Calculated properties

rev-vdW-DF2 run on LaSc5Zn4, (101) film, about 10 Å thick (on the ordered crystal's own axes) finished: work function = 3.63 eV
HSE06+D3(BJ) run on TiMo2S5Se in Cm, 2D slab, thickness of 2 layers finished: calculated min. direct gap = 0.551 eV
PBEsol+DMFT run on hexagonal Co3N, fluorine at the nitrogen position, 1/6 substitution finished: largest lasting magnetic moment of any d shell in the paramagnetic regime = 1.169 Bohr magnetons, instantaneous d-shell moment (maximum over sites) = 1.744 Bohr magnetons
OFR2 run on WVO4 in I4_1md finished: calculated band gap = 0.00 eV
r2SCAN+rVV10 run on NiAg2Cu4(11-20) surface in R3m, film thickness 6.6 Å finished: work function = 4.33 eV
vdW-DF-C09 run on Mn3Ge in R-3m finished: net magnetic moment μ = 1.75 Bohr magnetons per atom; vs observed: Mn3Ge (D0_22, I4/mmm): saturation moment per atom 0.23 μB (298 K, composition Mn3.4Ge)
DFT (LDA) run on ScPb2BiO6(010) surface in P2_1/c, film thickness 5.8 Å finished: E_vac − E_VBM = 5.59 eV
AK13 run on MgSe in R3m, phosphorus at the selenium position (site 3 of 3), 1/12 substitution finished: total spin moment ms of the cell = 1 Bohr magnetons, maximum atom-resolved spin moment = 0.336 Bohr magnetons
DFT-r2SCAN run on MgHg2Te3 in Cm finished: unit-cell parameter a = 7.991 Å, b-axis length = 13.83 Å, cell parameter along the c axis = 7.585 Å
HSE06+D3(BJ) run on HfTaSnSe6 in Cm, 2D slab, thickness of 2 layers (remark: doubtful) finished: work function = 5.36 eV
r2SCAN+SOC run on SrPtGa3(100) surface in I4mm, film thickness 8.7 Å finished: DOS near EF (about ±0.2 eV) = 0.439 states/eV per atom
PET-OMat-S (machine-learned potential) run on Ta3V2Si in Cmmm finished: bulk modulus = 184 GPa
DFT-PBEsol run on In3Ga2AlP4Sb2 in Cm finished: volume per atom = 25.6 Å³ per atom
DFT (LDA) run on CoNiSi2(100) surface in P2_1, film thickness 4.4 Å (remark: doubtful: it includes the strain energy of another functional's geometry) finished: E_surf = 1.89 J/m2
HISS+SOC run on TiAl3 in C2/m, scandium at the titanium position, 1/9 substitution finished: DOS near EF (about ±0.4 eV) = 0.347 states/eV per atom
PBE0 run on Cs2InBr3Cl2 in Cm finished: Cs2InCl5–Cs2InBr5 mixing energy (I4mm endmembers as reference) = 1.350 meV atom⁻¹
vdW-DF-C09 run on VW2GeSi5 in Fmm2 (remark: doubtful: it includes the strain energy of another functional's geometry) finished: E_form = -0.35 eV atom⁻¹
OFR2 run on CoSn4(100) surface in P4/nbm, film thickness 12.4 Å finished: work function = 4.10 eV
mTASK run on CsInBr2(001) surface in C2/c, film thickness 6.7 Å (remark: doubtful) finished: calculated band gap = 4.42 eV
MACE-MPA-0 (machine-learned potential) run on PdNiIn2(110) surface in Fm-3m, film thickness 6.8 Å finished: E_surf = 0.70 J/m2
DFT-PBEsol run on AlB2-type MgB2, sulfur at the boron position, 1/48 substitution finished: DOS near EF (about ±0.4 eV) = 0.211 states/eV per atom
vdW-DF2 run on L12 Pt3Sn in Pm-3m, (311) surface, 4.8 Å film finished: DOS near EF (about ±0.2 eV) = 0.698 states/eV per atom
MGGAC run on W2MoCrN4 in P-6m2, neutral missing tungsten atom, periodic cell with 32 atoms finished: DOS near EF (about ±0.4 eV) = 0.530 states/eV per atom
DFT-PBEsol run on GeS2 in Fdd2 finished: volume per atom = 27.5 Å³ per atom; vs observed: volume 24.82 Å³/atom (diffraction)
DFT-r2SCAN run on CrN(11-20) surface in P6_3/mmc, film thickness 4.0 Å finished: work function = 4.28 eV
DFT-r2SCAN run on rock-salt CaO, strontium at the calcium position, 1/27 substitution finished: unit-cell parameter a = 4.810 Å, average distance from the dopant site to its 6 nearest neighbors = 2.476 Å, relative change in volume per atom = 0.934 %
PBE0 run on Cs2AuMnBr6 in I4/mmm, neutral gold antisite on the cesium site, periodic cell with 30 atoms finished: calculated HOMO-LUMO gap = 1.309 eV, total spin moment ms of the cell = 12 Bohr magnetons, maximum atom-resolved spin moment = 4.121 Bohr magnetons
SevenNet-0+D3(BJ) (machine-learned potential) run on InAl4As2Sb3 in Cm finished: elastic-constant Debye temperature TD = 229.8 K
DFT-PBEsol run on Hf3Al2 in P42/mnm finished: DOS near EF (about ±0.4 eV) = 0.928 states/eV per atom
DFT-r2SCAN run on Mo2S2SeTe in Pm, 2D slab, 1 monolayer (remark: doubtful) finished: CBM depth below vacuum = 3.78 eV
DFT-r2SCAN run on Fe3Co4Ge2 in P-3m1 finished: unit-cell parameter a = 4.019 Å, cell parameter along the c axis = 7.474 Å, calculated density = 8.713 g/cm3, mean nearest-neighbour (NN) spacing = 2.454 Å, separation of the closest pair of atoms = 2.448 Å
DFT-PBEsol run on HfZrIr2W2 in Imm2 finished: E_form = -0.47 eV atom⁻¹